Computed values

According to hybrid DFT (HSE06), UPd2Ge2 (I4/mmm) has a net spin moment of 0.0 Bohr magnetons per atom.
At the DFT (r2SCAN) level, V4Co4Zn3Cu (I4mm) (on the lattice of V4Ru4Zn3Cu) (remark: doubtful) shows a net spin moment of 0.2 Bohr magnetons per atom.
According to HSE06+D3, Sc2CI2 (R-3m) (R-3m starting geometry) has a theoretical density of 5.062 g/cm^3, an average nearest-neighbor distance ⟨d_NN⟩ of 2.613 angstrom, a lattice parameter a of 3.633 angstrom, a c lattice constant of 30.63 angstrom and a d_min(Sc–any atom) of 2.405 angstrom.
At the DFT (r2SCAN) level, ScAgHfS4 (Imma) (-1% uniaxial strain along [010]) shows a volume per atom of 22 A^3/atom.
At the DFT (LDA) level, HgPb2ZnSeTe3 (Pmm2) shows an E_f of -0.1 eV per atom.
At the PET-OMAD-S (machine-learned potential) level, Ta4AuHgC2 (P-6m2) shows a bulk modulus of 197 GPa.
At the PET-MAD-S 1.6+D3(BJ) (machine-learned potential) level, Al2Se5 (C2/m) shows a G_VRH of 14.46 GPa, a Young's modulus (Voigt–Reuss–Hill average) of 35.65 GPa and an isotropic Poisson ratio (VRH) of 0.233.
According to SevenNet-l3i5 (machine-learned potential), murchisite (Cr5S6) (remark: not the ground state) has a volume per atom of 16 A^3/atom. As measured, it has a volume of 16.21 Å³/atom (diffraction).
According to PET-OMAD-S+D3(BJ) (machine-learned potential), ScTeCl (Pmmn) (remark: without LO-TO splitting) has a highest phonon wavenumber at q = 0 (without LO–TO splitting) of 300 cm^-1.
At the r2SCAN+D3(BJ) level, Y2CBrCl (Cm) (R3m order) shows a volume per atom of 23 A^3/atom.
According to DFT-PBEsol, GdCuSTe (R-3m) (+1% axial strain in the [0001] direction) has a volume per atom of 23 A^3/atom.
According to sX-LDA, Cr2AlInSe6 (Cm) (spins alternating (001) planes) has a calculated minimum vertical band gap of 1.302 eV and a maximum local spin moment of 3.662 μB.
At the r2SCAN+rVV10 level, C7H9N (Fdd2) (at 1 GPa) shows a volume per atom of 8 A^3/atom. In the lab, C7H9N (Fdd2) at ambient pressure shows a volume of 9.48 Å³/atom (120 K, diffraction).
At the vdW-DF3-opt2 level, W2Ru5Ir (Amm2) shows a density of states within about 0.2 eV of the Fermi energy of 0.872 states/eV per atom.
According to PET-OMAD-S (machine-learned potential), B1 magnesium sulphide has an E_f of -1.5 eV per atom. In experiments on MgS (Fm-3m), the formation enthalpy is -346 kJ/mol (298.15 K).
At the DFT (r2SCAN) level, VCr2AlB4 (Pmmm) shows a calculated band gap of 0.0 eV.
At the SevenNet-0 (machine-learned potential) level, La2Ir4GaSi3 (P-4m2) shows a c44 of 34.47 GPa, an isotropic Poisson ratio (VRH) of 0.412, a longitudinal wave velocity of the polycrystalline aggregate of 4.124 km s⁻¹, a polycrystalline transverse sound velocity of 1.592 km s⁻¹ and a θ_D from the mean sound velocity of 204.4 K.
According to DFT-PBEsol, Fe5Ni3 (I4/mmm) (remark: without LO-TO splitting) has a highest phonon wavenumber at q = 0 (without LO–TO splitting) of 278 cm^-1.
At the DFT (LDA) level, MoTaS4 (P-6m2) (-1.5% axial strain in the [0001] direction) shows a calculated band gap of 0.0 eV.
According to HSE06+D3, carbon dioxide (P4_2/mnm) (P = 1 GPa) has a volume per atom of 14 A^3/atom. In experiments on CO2 (Pa-3) at ambient pressure, the volume is 14.82 Å³/atom (150 K, diffraction).
At the DFT-PBEsol level, Fe5Co2Pt2Ni (P4mm) (-2.4% equibiaxial strain in (100)) shows a calculated band gap of 0.0 eV.
At the SevenNet-l3i5 (machine-learned potential) level, Cu2ZnGa2S5 (Cm) (+2.4% biaxial strain in the (010) plane, other dimensions held) shows an energy difference ΔE with respect to the unstrained lattice of 10.82 meV atom⁻¹ and a direction-averaged in-plane stress σ_ip (positive for tension) of 3.553 GPa.
At the DFT (r2SCAN) level, Au5Co (Cmmm) (non-spin-polarized) shows a density of states within about 0.4 eV of the Fermi energy of 1.060 states/eV per atom and a total energy with respect to the ferromagnetically initialised solution of 1125 meV per Co atom.
At the hybrid DFT (HSE06) level, Sc5GaN6 (P4/mmm) shows a calculated minimum vertical band gap of 1.099 eV.